First-principles data

In the lab, MnTiO3 (ilmenite, R-3) shows a highest zone-centre phonon of 684 cm⁻¹ (ceramic, 300 K, Raman spectroscopy). Within HSE06, manganese titanate (MnTiO<sub>3</sub>) [R3c, rhombohedral] is found to have a HSE06 maximum zone-center phonon frequency without the non-analytical term correction of 800 cm-1, a band strength A of the most intense infrared absorption with the HSE06 hybrid functional of 2135 km/mol per formula unit, a total IR intensity per unit volume (HSE06) of 131.83 km/mol per Å³, a HSE06 intensity of the strongest IR band as a share of the total IR intensity of 30 % and a wavenumber of the most intense infrared band calculated with HSE06 of 335 cm-1.
Within HSE06, CuCdAlTe<sub>3</sub> [C222<sub>1</sub>, orthorhombic] is found to have a HSE06 maximum zone-center phonon frequency without the non-analytical term correction of 324 cm-1, a band strength A of the most intense infrared absorption with the HSE06 hybrid functional of 245 km/mol per formula unit, a total IR intensity per unit volume (HSE06) of 5.83 km/mol per Å³ and a HSE06 intensity of the strongest IR band as a share of the total IR intensity of 23 %.